First-principles data

According to r²SCAN+SOC, SnIn2AgAu2 (P-4m2, No. 115) (biaxial ε∥ = -0.75%, (001) plane) has a volume per atom of 22.9 Å^3/atom.
At the PET-OMat-S (machine-learned potential) level, ordered Zr0.25Ti0.75C (Pmmm, No. 47) shows a volume per atom of 11.0 Å^3/atom.
At the optB88-vdW level, Rb2SrCdCl6 (Fm-3m) shows a volume per atom of 32.0 Å^3/atom.
According to AM05, CdSe (P42/mnm, No. 136) has a volume per atom of 30.1 Å^3/atom. Experiment gives CdSe (P63mc) a volume of 28.05 Å³/atom (diffraction).
According to GGA-PBEsol, Pd (biaxial ε∥ = +1.5%, (111) plane) has a volume per atom of 14.8 Å^3/atom. Experimentally, unstrained Pd (Fm-3m) has a volume of 14.71 Å³/atom (diffraction).
According to r²SCAN, PtPdBa2H8 (C2/m, No. 12) has a volume per atom of 14.3 Å^3/atom.
According to MACE-MPA-0 (machine-learned potential), CdSb2 (I4122, No. 98) (biaxial ε∥ = -0.75%, (110) plane) has a volume per atom of 33.3 Å^3/atom.
At the r²SCAN level, MnAu2 (I4/mmm) shows a volume per atom of 16.7 Å^3/atom.
At the r²SCAN level, Ca4Cd2SbAsBi2 (Cm) shows a volume per atom of 29.3 Å^3/atom.
At the LDA level, IrHfLiSi (F-43m, No. 216) shows a volume per atom of 14.1 Å^3/atom.
According to r²SCAN, Sc2SiGeO7 (Cm, No. 8) has a volume per atom of 12.0 Å^3/atom.
According to GGA-PBEsol, ordered CdS0.8Se0.2 (R3m, No. 160) (at a pressure of 2 GPa) has a volume per atom of 24.6 Å^3/atom.